compound, symmetry, system, method, remark, top zone-centre optical mode [1/cm], lab value
Zn₃STe₂, "Cmc2₁, orthorhombic", -, PET-OMAD-S (machine-learned potential), without LO-TO splitting, 298, -
HfZrSnTe₆, "P312, trigonal", -, optB88-vdW, without LO-TO splitting, 177, -
TiGaB, "P-6m2, hexagonal", under biaxial strain of +1% in the (0001) plane, r2SCAN meta-GGA, without LO-TO splitting, 609, -
Ga₄P₃Sb, "P3m1, trigonal", -, MACE-MPA-0 (machine-learned potential), without LO-TO splitting, 357, -
trigonal barium disilicide, "P-3m1, trigonal", -, PET-OMAD-S (machine-learned potential), without LO-TO splitting, 412, "BaSi2 (orthorhombic, Pnma): highest zone-centre phonon 486 cm⁻¹ (film, Raman microscopy)"
Ba₂V₃O₉, "P2₁, monoclinic", under biaxial strain of +1% in the (001) plane, DFT (PBEsol), without LO-TO splitting, 909, -
GaAl3Sb3As, Pm, -, DFT (PBEsol), without LO-TO splitting, 345, -
CoGeN₂, "P6₃/mmc, hexagonal", -, r2SCAN meta-GGA, without LO-TO splitting, 731, -
Mo₂Pd₅Ir, "Amm2, orthorhombic", -, HSE06 hybrid DFT, without LO-TO splitting, 239, -
Y₃IrPd₂Al₃, "P-62m, hexagonal", -, PET-OMat-S (machine-learned potential), without LO-TO splitting, 295, -
H₅NBr₂, "Imm2, orthorhombic", 2 GPa, DFT-LDA, without LO-TO splitting, 3120, -
CaZrTi₂O₇, "C2, monoclinic", -, rigid-ion Morse (force field), doubtful: it relaxed to a cell whose proportions differ from the given one's by over 8%; without LO-TO splitting, 898, -